DFT results

formula; symmetry; case; expt.; functional; remark; result
BiSb3Te3; R3m; -; -; r2SCAN+rVV10; -; total magnetic moment per atom 0.0 Bohr magnetons per atom
Sm-type Li; -; -; volume 21.06 Å³/atom (20 K, diffraction); r2SCAN; -; mean atomic volume 21 Å^3/atom
zircon-type VTmO4; -; -; -; r2SCAN+U; -; "crystallographic density Dx 6.14 g/cm3; energy above the lowest-energy combination of other phases -149 meV atom⁻¹"
Te2SeO7; Pmn21; -; -; r2SCAN; -; ΔHf -0.9 eV atom⁻¹
V6Fe4Mg3O24; P1; -; -; r2SCAN+U; -; crystallographic density Dx 3.53 g/cm3
LuIr2; Fd-3m; -; -; r2SCAN; -; "crystallographic density Dx 17.88 g/cm3; energy above the lowest-energy combination of other phases 21 meV atom⁻¹; cohesion energy 7.07 eV atom⁻¹; N(EF) 0.55 per eV per atom"
MoTi2B6; P6/mmm; -; -; r2SCAN; -; ΔHf -0.9 eV atom⁻¹
Sc2GeSe; I41/amd; temperature: 300; -; Boltzmann equation in r2SCAN; -; "mean fractional phonon linewidth at T = 300 K from r²SCAN Boltzmann transport calculations 0.50 %; relative coherence contribution to the lattice thermal conductivity at 300 K (BTE, r2SCAN) 2.27 %"
CrHo3O6; R-3; -; -; r2SCAN; -; "rigidity modulus 69 GPa; Young's modulus E 183 GPa"
CdPdSm; P-62m; -; -; r2SCAN; -; bulk modulus 86 GPa
1T-PtS2; P-3m1; (0001) surface; -; r2SCAN+D4; -; IP 5.9 eV
Nb5Ge3B; P63/mcm; (21-30) surface; -; r2SCAN; -; workfunction 4.5 eV
ZnHoCsTe3; Cmcm; -; -; r2SCAN; 4f moments left out; total magnetic moment per atom 0.0 Bohr magnetons per atom
trigonal Te; P3121; -; -; AMSET without the carriers' screening of phonons (r2SCAN's bands fitted to HSE06's, with spin-orbit coupling); -; "n-type Seebeck coefficient S (10¹⁹ cm⁻³, 300 K, AMSET) -100 μV K⁻¹; Fröhlich scattering rate for electrons in the pristine material at 300 K 5.5 per ps; fraction of electron scattering due to polar phonons in the pure crystal at 300 K 75 %"
Ti3InO; Pm-3m; -; -; r2SCAN; the magnetic order is undecided; total magnetic moment per atom 0.6 Bohr magnetons per atom
HfK2O3; P63/mcm; -; -; HSE06; -; "a-axis lattice thermal conductivity at 300 K (BTE, HSE06) 6.29 W/mK; BTE-calculated LTC along the b axis at 300 K using HSE06 6.29 W/mK; lattice part of the thermal conductivity parallel to c at 300 K (Boltzmann transport theory, HSE06 hybrid DFT) 3.27 W/mK; mean free path above which phonons carry half of the heat at 300 K (Boltzmann transport, HSE06) 36.0 nm; direction-averaged LTC in the isotopically pure limit at 300 K (phonon BTE at the HSE06 level) 5.31 W/mK; τ_4ph⁻¹/τ_tot⁻¹ for heat-carrying phonons at T = 300 K (HSE06, Boltzmann equation) 6.0 %"
PtLa2Ge; P21/m; -; -; r2SCAN with the coupling to phonons; -; Sommerfeld constant γ from r2SCAN 3.53 mJ/(mol K²)
PdHo2SrO5; P4/mbm; -; -; r2SCAN; -; "crystallographic density Dx 8.42 g/cm3; energy above the lowest-energy combination of other phases 56 meV atom⁻¹"
Mo3Ta; Fm-3m; -; -; the bands' velocities (r2SCAN, with PBEsol's spin-orbit correction); -; unscreened plasma frequency (r2SCAN, spin-orbit corrected where applicable) 7.10 eV
ordered ZnTe0.8S0.2; Imm2; -; -; HSE06; -; computed Eg 2.0 eV
V4MnK2O12; P21/c; -; -; Boltzmann equation in the hybrid HSE06; -; mean fractional phonon linewidth ⟨Γ/ω⟩ at T = 300 K from HSE06 10.0 %
ScHo3O6; R-3; -; -; HSE06; -; "crystallographic density Dx 7.63 g/cm3; energy above the lowest-energy combination of other phases -7 meV atom⁻¹"
fersmite (Nb2CaO6); -; (010) slab; -; PBEsol; -; surface energy 0.8 J m-2
Os4TaSc3(100) surface; Im-3m; -; -; r2SCAN; -; surface energy 2.8 J m-2